First-principles data

Task: estimate the r²SCAN+rVV10 result for monoclinic C₅H₁₂F₅N₂P (Cc).
Answer: average volume per atom 8 Å³ per atom
Experiment gives it a volume of 9.04 Å³/atom (173 K, diffraction).

Q: What does r²SCAN give for tetragonal Ba₂TbNbO₆ (I4/m)?
A: The mean atoms-in-molecules (AIM) basin volume for Ba is 22.9 Å3, the mean atoms-in-molecules (AIM) basin volume for Tb is 13.3 Å3, the mean atoms-in-molecules (AIM) basin volume for Nb is 8.8 Å3 and the mean atoms-in-molecules (AIM) basin volume for O is 14.0 Å3.

Q: What does r²SCAN give for rhombohedral Tl₂ThU₃O₁₂ (R3̄m)?
A: The number of electrons in occupied 6s states per Tl atom is 1.9, the normalized first moment of the occupied Tl 6s projected density of states about the VBM is -2.91 eV, the number of electrons in occupied 6p states per Tl atom is 0.4, the normalized first moment of the occupied Tl 6p projected density of states about the VBM is -2.10 eV, the number of electrons in occupied 6d states per Th atom is 1.3 and the normalized first moment of the occupied Th 6d projected density of states about the VBM is -2.70 eV.

Task: estimate the r²SCAN result for CeCo4B4-type LuRh₄B₄.
Answer: mean atoms-in-molecules (AIM) basin volume for Lu 13.0 Å3, mean atoms-in-molecules (AIM) basin volume for Rh 14.8 Å3 and mean atoms-in-molecules (AIM) basin volume for B 7.7 Å3

Q: What does r²SCAN give for cubic InCr₂S₄ (Fd3̄m)?
A: The NN Cr–S separation is 2.46 Å and the NN In–S separation is 2.50 Å.

Task: estimate the r²SCAN result for rhombohedral Hf₄C₃ (R3̄m).
Answer: 5d-projected local density of states at the Fermi level per eV per hafnium atom 0.50 and 2p-projected local density of states at the Fermi level per eV per carbon atom 0.092

Q: What does r²SCAN give for tetragonal Tb₂MgPd₂ (P4/mbm)?
A: The mean atoms-in-molecules (AIM) basin volume for Tb is 18.5 Å3, the mean atoms-in-molecules (AIM) basin volume for Mg is 12.4 Å3 and the mean atoms-in-molecules (AIM) basin volume for Pd is 30.8 Å3.

Q: What does r²SCAN give for Ag2GaS3 (Cc)?
A: The E_f is -0.4 eV/atom.

Task: estimate the HSE06 result for BaZn2SbAs (P4/nmm).
Answer: computed band gap in the presence of spin-orbit coupling 0.00 eV

Task: estimate the r²SCAN result for Ag2InF5 (Pnma).
Answer: average volume per atom 13 Å³ per atom

Task: estimate the r²SCAN+U result for trigonal Ba₃Ti₂NbO₉ (P3̄m1).
Answer: average partial charge on barium by Bader partitioning 1.57 e, average partial charge on titanium by Bader partitioning 2.26 e, average partial charge on niobium by Bader partitioning 2.71 e and average partial charge on oxygen by Bader partitioning -1.33 e

Task: estimate the r²SCAN+U+rVV10 result for CsCu2MoBr8 (C2/m).
Answer: average volume per atom 31 Å³ per atom

Task: estimate the r²SCAN result for CaAgSn2 (Cmcm).
Answer: imaginary dielectric function ε2 (interband only) at 3 eV 17 and imaginary dielectric function ε2 (interband only) at 5 eV 4.9

Q: What does r²SCAN+rVV10 give for monoclinic K₂TbYSe₄ (P2/m)?
A: The average volume per atom is 29 Å³ per atom.

Task: estimate the r²SCAN+U result for Sr2ScWO6 (P21/c).
Answer: NN W–O separation 1.92 Å, NN Sc–O separation 2.06 Å and NN Sr–O separation 2.56 Å

Q: What does r²SCAN give for HfCo6Al5 (Cmmm)?
A: The number of electrons in occupied 5d states per Hf atom is 3.3, the Hf 5d-band center vs. EF (occupied states) is -3.17 eV, the number of electrons in occupied 3d states per Co atom is 8.0, the Co 3d-band center vs. EF (occupied states) is -2.03 eV, the number of electrons in occupied 3p states per Al atom is 2.4 and the Al 3p-band center vs. EF (occupied states) is -4.10 eV.

Task: estimate the r²SCAN+rVV10 result for monoclinic CsTlCdSe₂ (C2/m).
Answer: main component Vzz of the EFG tensor at Cd -3.81 ×10²¹ V/m² and asymmetry parameter of the electric field gradient at Cd 0.97

Q: What does r²SCAN give for tetragonal LaMg₂Sn₂ (P4/mmm)?
A: The real part of the dielectric function at 633 nm is -0.41 and the ε″(633 nm) is 20.

Q: What does r²SCAN+rVV10 give for monoclinic K₂PrNdSe₄ (P2/m)?
A: The mean atoms-in-molecules (AIM) basin volume for K is 21.5 Å3, the mean atoms-in-molecules (AIM) basin volume for Pr is 20.8 Å3, the mean atoms-in-molecules (AIM) basin volume for Nd is 20.2 Å3 and the mean atoms-in-molecules (AIM) basin volume for Se is 40.5 Å3.

Q: What does r²SCAN give for tetragonal SrCoGa₆ (P4/mmm)?
A: The NN Co–Ga separation is 2.47 Å, the shortest Ga–Ga bond length is 2.48 Å and the NN Sr–Ga separation is 3.23 Å.

Task: estimate the r²SCAN+rVV10 result for trigonal CsCaAsI₆ (P312).
Answer: E_f -1.0 eV/atom

Task: estimate the r²SCAN+rVV10 result for monoclinic PdTe₂Se₂ (C2/m).
Answer: free-carrier plasma frequency 3.07 eV, Fermi velocity vF (rms) 5.18 ×10⁵ m/s, ρλ 28.8 ×10⁻¹⁶ Ω m², plasma frequency along the direction where it is lowest 2.60 eV, maximum Drude plasma frequency 3.49 eV and resistivity × MFP along the best axis 21.7 ×10⁻¹⁶ Ω m²

Task: estimate the r²SCAN+rVV10 result for GeS (Imm2).
Answer: effective mass of electrons 0.29 m₀

Task: estimate the r²SCAN result for hexagonal Hf₃Co₂In₃ (P6̄2m).
Answer: imaginary dielectric function ε2 (interband only) at 3 eV 16 and imaginary dielectric function ε2 (interband only) at 5 eV 11